compound	space group	system	functional	remark	result	experiment
strontium aluminum niobate	Fm3̄m	-	r2SCAN	without LO-TO splitting	highest Γ-point phonon frequency 848 cm⁻¹	-
MnTlSn	I4mm	-	sX-LDA	-	magnetic moment per atom 1.6 μB per atom	-
InGaP₂	R3m	-	PET-OMat-S (machine-learned potential)	-	cell volume per atom 24 Å³/atom	-
TlCdBiCl₆	P312	-	PBEsol	-	static εr 12	-
Ba₂Cu₂HfS₅	C2/m	-	PBEsol	-	K0 63 GPa	-
CaRu2P2	Fmmm	-	LDA (VWN)	-	electronic density of states near the Fermi level (within about 0.4 eV) 0.314 states/eV per atom	-
LaSe2	C2/m	-	HSE06	-	theoretical minimum vertical band gap 2.479 eV	-
TlSnF3	R-3	-	LDA	-	ΔHf -2.1 eV per atom	-
Cd₃In₂O₆	R3m	-	SevenNet-l3i5 (machine-learned potential)	without LO-TO splitting	highest Γ-point phonon frequency 527 cm⁻¹	-
silver aluminum disulfide	P3m1	under biaxial strain of -0.5% in the (101̄0) plane	PBEsol	-	cell volume per atom 18 Å³/atom	unstrained AgAlS2 (P3m1): volume 18.14 Å³/atom (diffraction)
Mo₂W₇	P3̄m1	-	EAM (force field)	-	cell volume per atom 16 Å³/atom	-
MgZn₃O₄	R3̄m	-	N12-SX	-	theoretical minimum vertical band gap 3.430 eV	MgZn3O4 (alloy, P63mc): band gap 3.83 eV (film, optical absorption)
ZnScSe2	P4/mmm	-	MS1	-	cell volume per atom 20 Å³/atom	-
YHfCu₄	P4/mmm	-	PET-OMAD-S (machine-learned potential)	-	Hill shear modulus 40.81 GPa; Hill Young's modulus EH 108.9 GPa; C11 129.7 GPa; C12 102.1 GPa; C13 88.39 GPa; C33 173.0 GPa	-
GaAlB₂As₄	Pm	-	PET-OMat-S (machine-learned potential)	-	cell volume per atom 19 Å³/atom	-
BaLa	P-3m1	-	PBEsol	-	K0 15 GPa	-
WPt2	I4/mmm	-	PBEsol	without LO-TO splitting	highest Γ-point phonon frequency 179 cm⁻¹	-
Mg₂CuInSe₄	Cm	-	r2SCAN	doubtful: the gap is so narrow that the bands may be inverted	directionally averaged hole effective mass (harmonic mean) 0.291 m0	-
TaAg2Cu3	P4mm	at 8 GPa	r2SCAN	-	(V − V0)/V0 -4.759 %	-
Hf2PtAl3	Cmmm	-	HSE06	without LO-TO splitting	highest Γ-point phonon frequency 317 cm⁻¹	-
HfTiSi	Fmmm	-	PET-OMat-S (machine-learned potential)	-	ΔHf -0.7 eV per atom	-
CaCu2Se2	P-3m1	-	HSE06	-	cell volume per atom 20 Å³/atom	-
HfRhBi	F-43m	-	PET-OMat-S (machine-learned potential)	-	longitudinal sound speed in the polycrystalline material 4.000 km s⁻¹; vt (polycrystal) 2.061 km s⁻¹; θD^el 244.9 K	-
HfZr₃GeSi	C2	-	r2SCAN	-	mean interatomic distance between hafnium and its 15 nearest neighbouring atoms 3.220 Å; mean interatomic distance between zirconium and its 15 nearest neighbouring atoms 3.221 Å	-
MgCrBr₆	R3̄	-	PBEsol	-	electronic density of states near the Fermi level (within about 0.2 eV) 0.504 states/eV per atom; near-EF spin polarization 90.62 %; Hill shear modulus 17.99 GPa; Hill Young's modulus EH 45.45 GPa; C11 53.53 GPa; C12 16.82 GPa	-
Nb₄S₅Se₃	P3m1	-	HSE06+D3(BJ)	-	C33 72.91 GPa; C44 8.17 GPa; ν_VRH 0.302	-
half-Heusler LiAlGe	-	-	r2SCAN	-	cell volume per atom 18 Å³/atom	volume 17.81 Å³/atom (293 K, diffraction)
Mg₂BeBN₃	P6₃/mmc	-	SevenNet-0 (machine-learned potential)	-	lowest optical phonon frequency at Γ (imaginary shown as negative) 55.58 cm⁻¹	-
SrCaO₂	R3̄m	under biaxial strain of -4.5% in the (112̄0) plane, other dimensions fixed	HSE06+BSE	-	RI at 589 nm (incl. excitons) 2.038	-
TaIrTiAl	F-43m	-	PBEsol	not the ground state	lowest optical phonon frequency at Γ (imaginary shown as negative) 125.2 cm⁻¹	-
PtAg₂Cu	Cmmm	-	r2SCAN	-	intrinsic resistivity at 300 K 4 μΩ cm	-
LuCuSi	P6₃/mmc	-	BEEF-vdW	-	electronic density of states near the Fermi level (within about 0.2 eV) 0.310 states/eV per atom	-